DFT results

ZnRuY$_{2}$ in Fm$\bar{3}$m, #225 was studied in DFT-r2SCAN, where its volume equals 20.8 Å³ per atom.
Within DFT-r2SCAN, InAgCa$_{6}$ in I4/mmm, #139 is found to have a volume of 34.9 Å³ per atom.
Within r2SCAN+rVV10, CsSnIBr2 in P4/mmm is found to have a volume of 41.2 Å³ per atom.
Within DFT-r2SCAN, In$_{2}$Ba$_{3}$ in C2/c, #15 is found to have a volume of 42.1 Å³ per atom.
Ba2Ag4In3Ga in P-4m2 was studied in DFT-r2SCAN, where its volume equals 26.2 Å³ per atom.
Ba3InZr2O9 in P-3m1 was studied in DFT-r2SCAN, where its volume equals 15.1 Å³ per atom.
Ca4ZnCoSi4O14 in P-4 was studied in r2SCAN+U, where its volume equals 12.7 Å³ per atom.
Within r2SCAN+rVV10, C6H8N2OS in P21/c is found to have a volume of 9.9 Å³ per atom. Experiment gives it a volume of 10.33 Å³/atom (150 K, diffraction).
LaPd4Ge in Cmmm was studied in DFT-r2SCAN, where its volume equals 18.1 Å³ per atom.
Within r2SCAN+rVV10, Cu$_{3}$GeTe$_{4}$ in Pmn2$_{1}$, #31 is found to have a volume of 25.7 Å³ per atom.
Within DFT-r2SCAN, Ca3MgRh in C2/m is found to have a volume of 28.9 Å³ per atom.
Zr$_{3}$Sc$_{7}$ in C2/m, #12 was studied in DFT-r2SCAN, where its volume equals 24.2 Å³ per atom.